crystal	symmetry	system	theory	volume [Å³ per atom]	measured
YScB2O6	R-3, rhombohedral	(0001) plane strained biaxially by +1%	r²SCAN	11.0	-
ordered PtGe0.5Si0.5	Pm, monoclinic	-	PBE	15.7	-
NbN	P6_3mc, hexagonal	-	r²SCAN	13.1	NbN (Fm-3m): volume = 10.50 Å³/atom (diffraction)
ordered In0.5Al0.5As0.5Sb0.5	P3m1, trigonal	-	PBEsol	28.7	-
CrWVO6	P-42_1m, tetragonal	-	MACE-MPA-0 (machine-learned potential)	11.2	-
LaAgOS	P3m1, trigonal	-	PET-OMAD-S+D3(BJ) (machine-learned potential)	20.8	LaAgOS (P4/nmm): volume = 18.53 Å³/atom (diffraction)
ordered Mg0.5Zn0.5GeO3	R3, rhombohedral	under uniaxial strain of +0.8% in the [0001] direction	PBEsol	9.9	-
SnPbGe2	Pmm2, orthorhombic	under uniaxial strain of +0.8% in the [001] direction	PBE	31.6	-
HgS	P6_3mc, hexagonal	-	PBEsol	25.5	HgS (F-43m): volume = 25.05 Å³/atom (diffraction)
Fe3Sn	Fm-3m, cubic	-	PBEsol	12.9	Fe3Sn (P63/mmc): volume = 13.98 Å³/atom (diffraction)
GeSb2SeTe3	R3m, rhombohedral	under uniaxial strain of -1.2% in the [0001] direction	PBEsol	27.6	-
Bi3V3N8	Pm, monoclinic	under uniaxial strain of -1.2% in the [100] direction	SevenNet-0 (machine-learned potential)	17.0	-